First-principles data

crystal & symmetry & method & remark & result & experiment \\
\hline
CsInTe₂ & C2/c & hybrid DFT (HSE06) & - & lattice constant a 12.624 Å; lattice constant b 12.391 Å; lattice constant c 18.487 Å; cell angle β 98.25 degrees & - \\
MnP-type CoP & - & LAK & - & formation energy -0.2 eV/atom & formation enthalpy = -125.6 kJ/mol (298 K, relative to white phosphorus) \\
vuorelainenite (MnV₂O₄) & - & BLYP & - & bulk modulus 159 GPa & - \\
Pb7Bi4Se13 & C2/m & AM05 & - & formation energy -0.5 eV/atom & - \\
B₄C & Cm & vdW-DF2 & - & longitudinal speed of sound 14.2 km/s; transverse speed of sound 9.11 km/s; Debye temperature 1525 K & B4C (R-3m): transverse speed of sound = 8.84 km/s (ceramic, 298 K, ultrasonic), Debye temperature = 1370 K (calorimetric); B4C (phase not stated): longitudinal speed of sound = 14.04 km/s (ceramic, density 2.516 g/cm3) \\
A15 Nb₃Ir & - & vdW-DF3-opt2 & - & lattice constant a 5.136 Å & a = 5.135 Å (A15) \\
LaCu2 & P6/mmm & optB88-vdW & - & volume 21 Å³/atom & volume = 20.76 Å³/atom (diffraction) \\
baghdadite (Ca₃ZrSi₂O₉) & - & HSE06+D3 & - & computed band gap 6.5 eV & - \\
CeB₄ & P4/mbm & hybrid DFT (HSE06) & - & volume 11 Å³/atom & volume = 10.62 Å³/atom (diffraction) \\
monoclinic Cu2GeS3 & Cc & DFT (r2SCAN) & - & isotropic Young's modulus 96.7 GPa; isotropic Poisson's ratio 0.305; elastic constant C13 48.2 GPa; elastic constant C33 146 GPa; elastic constant C44 30.8 GPa; elastic constant C66 42.7 GPa & - \\
orthorhombic SiS₂ & Ibam & r²SCAN+D4 & - & lattice constant a 5.540 Å; lattice constant b 9.651 Å; lattice constant c 5.523 Å & a = 5.564 Å (structure determination, on the paper's own axes) \\
pyrite-type RuO₂ & - & PBE+D3 & - & elastic constant C33 475 GPa; elastic constant C44 165 GPa; elastic constant C66 165 GPa & C44 = 144 GPa (cubic Pa-3, Brillouin scattering) \\
RbCoF3 & Pm-3m & PBE+U & in its own antiferromagnetic order & net magnetic moment 0.0 μB/atom & - \\
beta-FeB & Pnma & vdW-DF3-opt2 & - & lattice constant a 5.378 Å; lattice constant b 2.936 Å; lattice constant c 3.972 Å & a = 5.51, b = 2.95, c = 4.06 Å (powder, room-temperature XRD, on the paper's own axes) \\
rock-salt YS & Fm-3m & HSE06+D3 & - & elastic constant C33 285 GPa; elastic constant C44 25.6 GPa; elastic constant C66 25.6 GPa & C44 = 30 GPa \\
Eu & Im3̄m & r²SCAN+D3 & - & longitudinal speed of sound 2.21 km/s; transverse speed of sound 1.29 km/s; Debye temperature 119 K & Eu (phase not stated): Debye temperature = 118 K (from elastic constants, at 0 K) \\